Calculated properties

We ran SevenNet-0 (machine-learned potential) on In3Sc2YSe6 (C2/m) and found that its volume per atom is 27.1 Å3/atom.

We ran PET-OMAD-S (machine-learned potential) on HgSn4SeTe4 (I4mm) (on the lattice of PbSn4SeTe4) and found that its lowest optical phonon frequency at Γ (imaginary shown as negative) is -65.84 cm^-1.

When NbHfC2 (P4/mmm) is calculated with PET-OMAD-S (machine-learned potential) (remark: without LO-TO splitting), the highest Γ-point phonon frequency is 605 cm^-1.

We ran MACE-MPA-0 (machine-learned potential) on CdK2O2 (I4/mmm) (remark: without LO-TO splitting) and found that its highest Γ-point phonon frequency is 610 cm^-1.

We ran rVV10 on Bi6S2Se2Te5 (C2/m) and found that its E_f is -0.30 eV per atom.

As measured, unstrained EuC2 (C2/c) has a saturation moment per atom of 2.233 μB (ceramic, 2.5 K, vibrating sample magnetometry up to 14 T). We ran r²SCAN on EuC2 (I4/mmm) (biaxially strained by +2% in the (001) plane) and found that its magnetic moment per atom is 2.28 μ_B/atom.

When Sc4ZnP4S (R3m) is calculated with optB86b-vdW, the direction-averaged hole mass mh (harmonic mean) is 2.450 mₑ.

When Al3Ga2P4As (Imm2) (biaxially strained by -2.4% in the (010) plane) is calculated with PBEsol (remark: doubtful), the average high-frequency dielectric constant is 9.383 and the direction-averaged n(0) is 3.063.

We ran HSE12 on Ir5Sr (P6/mmm) and found that its lowest optical phonon frequency at Γ (imaginary shown as negative) is -102.8 cm^-1.

In the lab, unstrained ZnAl2Se4 (I-4) shows a volume of 23.58 Å³/atom (diffraction). When ZnAl2Se4 (I-42m) (+1% biaxial strain in the (110) plane) is calculated with PET-MAD-S 1.6+D3(BJ) (machine-learned potential), the volume per atom is 23.9 Å3/atom.

We ran PBEsol on Ru2HfGe2 (I4/mmm) and found that its E_f is -0.40 eV per atom.

When Pb3Si2C3 (Fmm2) is calculated with r²SCAN, the density of states N(E) averaged over approximately EF ± 0.2 eV is 0.570 states/eV per atom.

We ran HSE06 on Lu3LaN2Se2F2 (Cm) (biaxially strained by +0.5% in the (010) plane) and found that its theoretical band-gap energy is 2.43 eV.

We ran PBEsol on CaNbSbO6 (Cm) and found that its ε(0) is 13.8.

When Na4GaI5 (C2/m) is calculated with OFR2, the volume per atom is 32.4 Å3/atom.

We ran PET-OMat-S (machine-learned potential) on CsLiCdS2 (I-4m2) and found that its lowest optical phonon frequency at Γ (imaginary shown as negative) is 42.30 cm^-1.

Measurements on unstrained GeO2 (rutile, P42/mnm) find a band gap of 4.68 eV. We ran rMGGAC on α-cristobalite GeO2 (P41212) (biaxially strained by +1% in the (110) plane) and found that its theoretical band-gap energy is 4.52 eV.

We ran PBEsol on Al2CuHf (P4/mmm) and found that its lowest optical phonon frequency at Γ (imaginary shown as negative) is 114.0 cm^-1, its ρab (phonon-limited, 300 K) is 13.24 micro-ohm cm, its ρc (phonon-limited, 300 K) is 10.14 micro-ohm cm, its λep is 0.247 and its 300 K electron mean free path is 12.70 nm.

As measured, CdS (F-43m) has a highest zone-centre phonon of 246 cm⁻¹ (film, 4.1 nm, 100 K, in situ resonant Raman). When wurtzite CdS (uniaxial strain ε = +2% along [11-20]) is calculated with PBEsol (remark: without LO-TO splitting), the highest Γ-point phonon frequency is 294 cm^-1.

We ran PET-OMat-S (machine-learned potential) on Ga2GeTe (I-42d) (at 4 GPa) (remark: without LO-TO splitting) and found that its highest Γ-point phonon frequency is 299 cm^-1.

We ran HSE06 on Ga3B2NAs4 (R3m) and found that its E_f is -0.04 eV per atom.

When HgZn4Te5 (R3m) (-1.5% uniaxial strain along [1-100]) is calculated with PBEsol, the lowest optical phonon frequency at Γ (imaginary shown as negative) is 20.30 cm^-1.

We ran PET-OMat-S (machine-learned potential) on Sc4GaInN6 (Cm) and found that its E_f is -1.23 eV per atom.

We ran PBEsol on CdMgSSe (P63mc) and found that its E_f is -0.96 eV per atom.

When Pb3BaS4 (Cmmm) (uniaxial strain ε = -1.6% along [010]) is calculated with r²SCAN (remark: without LO-TO splitting), the highest Γ-point phonon frequency is 259 cm^-1.

When Ga3AlP4 (P3m1) (on the lattice of Ga3AlAs4) is calculated with r²SCAN0, the theoretical Eg^dir is 2.768 eV.

In the lab, PbHfO3 (perovskite, Pbam) shows a band gap of 3.4 eV (optical measurement). When PbHfO3 (Cm) is calculated with GW (G0W0@r²SCAN), the theoretical band-gap energy is 3.39 eV.

We ran PET-MAD-S 1.6 (machine-learned potential) on Ti3HfCN (Amm2) and found that its volume per atom is 13.4 Å3/atom.

When Ir4SrBaGe4 (Cmmm) (at the lattice parameters of SrCaIr4Ge4) is calculated with LDA+U, the density of states N(E) averaged over approximately EF ± 0.2 eV is 0.282 states/eV per atom.

When AlLaSe2 (Pmn21) is calculated with HISS, the lowest optical phonon frequency at Γ (imaginary shown as negative) is 62.64 cm^-1.

When VAlCa2O6 (Fm-3m) is calculated with r²SCAN, the volume per atom is 10.4 Å3/atom.

We ran rVV10 on InGeCrF6 (P3) (uniaxial [11-20] strain of +1.5%, laterally clamped) (remark: doubtful) and found that its smallest first-neighbour distance of germanium is 2.026 Å and its maximum distance from Ge to its first-shell neighbors is 2.036 Å.